Simulation summary

HSE06 predicts that a (110) slab of tetragonal Y3Au2Zn intermetallic (No. 123) (10.1 Å film) (remark: doubtful: it includes the strain energy of another functional's geometry) has a surface formation energy of 1.06 J/m².
PBEsol gives hexagonal La2CrAl3 intermetallic (No. 194) a transverse elastic wave velocity in the polycrystal of 3.004 km/s and a Debye temperature ΘD from the average sound velocity of 357.0 K.
HSE06 predicts that a sulfur substitutional on oxygen (site 2 of 3) in orthorhombic strontium hafnium oxide Sr3Hf2O7 (No. 68) (1 in 14) has a calculated maximum bandgap in the neighbourhood of the Fermi energy of 5.296 eV and a calculated gap between the highest occupied and lowest unoccupied levels of 5.296 eV.
MS-B86bl predicts that Au substituting for Pt (next to 12 Pt) in Pt7Pd (Fm-3m) (1 in 28) (remark: doubtful: it includes the strain energy of another functional's geometry) has a substitution energy of 0.45 eV.
MS-B86bl gives orthorhombic cesium rubidium thallium antimonide CsRbTlSb (No. 44) (remark: doubtful: it includes the strain energy of another functional's geometry) a heat of formation of -0.29 eV atom⁻¹.
rev-vdW-DF2 predicts that a sheet of Pt2PdSe6 (P-31m) (2 layers) has a work function of 5.06 eV.
OFR2 gives monoclinic tantalum titanium tin selenide TaTi2Sn2Se10 (No. 12) a near-Fermi-level density of states (DOS, window half-width ≈ 0.4 eV) of 0.322 states/eV per atom.
r²SCAN predicts that a gold substitutional on magnesium in tetragonal strontium magnesium hydride SrMg2H6 (No. 123) (1 in 8) has a substitution energy of 2.95 eV.
LDA (VWN) gives triclinic ZrGeSSe3 (No. 1) a near-Fermi-level density of states (DOS, window half-width ≈ 0.4 eV) of 0.224 states/eV per atom.
HSE06 gives RuWO5 (Amm2) a calculated VBM–CBM gap of 0.00 eV.
RS-DDH predicts that Fe substituting for Si (site 2 of 2) in 4H-SiC (P63mc) (1 in 16) has a calculated maximum bandgap in the neighbourhood of the Fermi energy of 2.287 eV and a calculated gap between the highest occupied and lowest unoccupied levels of 2.287 eV. Measurements on undoped SiC (4H polytype, P63mc) find a band gap of 3.26 eV.
optB88-vdW predicts that the monoclinic NbWGe2Si2(100) surface (No. 12) (12.2 Å film) has a near-Fermi-level density of states (DOS, window half-width ≈ 0.2 eV) of 0.552 states/eV per atom.
HSE06 gives a silver substitutional on lead in trigonal lead tin sulfide PbSn2S3 (No. 164) (1 in 4) a calculated gap between the highest occupied and lowest unoccupied levels of 0.000 eV.
PBEsol predicts that a silver substitutional on magnesium in orthorhombic MgZnSiO4 (No. 26) (1 in 4) has a substitution energy of 6.55 eV.
r²SCAN gives a vanadium substitutional on molybdenum (site 4 of 5) in trigonal tantalum tungsten molybdenum nitride Ta2WMo5N8 (No. 156) (6.67% V) a lattice parameter a of 2.852 Å, a length of lattice vector c of 22.98 Å, an average nearest-neighbor distance at the 6-coordinate dopant site of 2.101 Å and a volume change per atom of -0.594 %.
r2SCAN0 predicts that Te substituting for Se (site 2 of 3) in SnPSe3 (P21/c) (1 in 24) has a calculated maximum bandgap in the neighbourhood of the Fermi energy of 3.099 eV and a calculated gap between the highest occupied and lowest unoccupied levels of 3.099 eV. When undoped SnPSe3 (P21/c) is measured, the band gap is 1.73 eV (single crystal).
PBEsol gives the neutral scandium vacancy (5-fold site) in rhombohedral Sc8P3Te3S (No. 166) (30-atom cell) a near-Fermi-level density of states (DOS, window half-width ≈ 0.4 eV) of 0.530 states/eV per atom.
r²SCAN gives orthorhombic nickel palladium copper silicide NiPdCu4Si2 (No. 65) a near-Fermi-level density of states (DOS, window half-width ≈ 0.4 eV) of 0.335 states/eV per atom and a formation energy referenced to the I4/mmm phases of NiCu2Si and PdCu2Si of 16.78 meV atom⁻¹.
HISS gives a (110) slab of tetragonal Fe4Rh5Zn intermetallic (No. 123) (8.4 Å film) a near-Fermi-level density of states (DOS, window half-width ≈ 0.2 eV) of 0.250 states/eV per atom, a spin polarization P close to the Fermi level of -34.98 % and a max. atomic spin moment ms of 3.718 Bohr magnetons.
PBEsol gives rhombohedral zirconium niobium carbide ZrNb3C3 (No. 160) a near-Fermi-level density of states (DOS, window half-width ≈ 0.2 eV) of 0.622 states/eV per atom.
HSE06 predicts that rhombohedral Mg4PdAg2 intermetallic (No. 166) has a near-Fermi-level density of states (DOS, window half-width ≈ 0.4 eV) of 0.287 states/eV per atom.
PET-OMat-S+D3(BJ) (machine-learned potential) predicts that ScSb3Se4Te2 (Cm) has a cell volume per atom of 27.2 Å³/atom.
HSE06 gives a thin (010)-oriented layer of W5Ag intermetallic (about 14 Å thick ({100} on the underlying cubic axes), with Ta for the outermost W) a near-Fermi-level density of states (DOS, window half-width ≈ 0.2 eV) of 0.762 states/eV per atom.
r²SCAN predicts that a neutral Ta vacancy (site 1 of 7) in Ta7NbN4 (P3m1) (48-atom cell) has a near-Fermi-level density of states (DOS, window half-width ≈ 0.4 eV) of 0.415 states/eV per atom.
r²SCAN predicts that the orthorhombic GaAlBAs3(100) surface (No. 44) (3.8 Å film) has an electron affinity of 3.69 eV.
PBEsol gives a neutral Pd vacancy (14-fold site) in Zr3Pd2Zn (P4mm) (24-atom cell) a near-Fermi-level density of states (DOS, window half-width ≈ 0.4 eV) of 0.825 states/eV per atom.
r²SCAN predicts that Hg substituting for Al in Zr6RhAl2 (P-62m) (1 in 6) (remark: doubtful) has a substitution energy of 0.77 eV.
MACE-MPA-0 (machine-learned potential) predicts that a neutral gold-on-bismuth antisite in tetragonal YAuBi2 intermetallic (No. 123) (32-atom cell, from the pure elements) has an E_form of -0.19 eV.
r2SCAN+D3(BJ) predicts that the (101) surface of Sc4RuZn (P4/mmm) (12.4 Å film) has a work function of 2.96 eV.
optB88-vdW gives the (110) surface of Sr2Ca2Mg (I4/mmm) (11.7 Å film) a work function of 2.66 eV.
PBEsol predicts that the tetragonal iron silicide Fe5Si(110) surface (No. 123) (7.9 Å film) has a work function of 4.96 eV.
vdW-DF3-opt2 gives the (100) surface of RuIn3 (P42/mnm) (10.5 Å film) (remark: doubtful: it includes the strain energy of another functional's geometry) a surface formation energy of 1.50 J/m².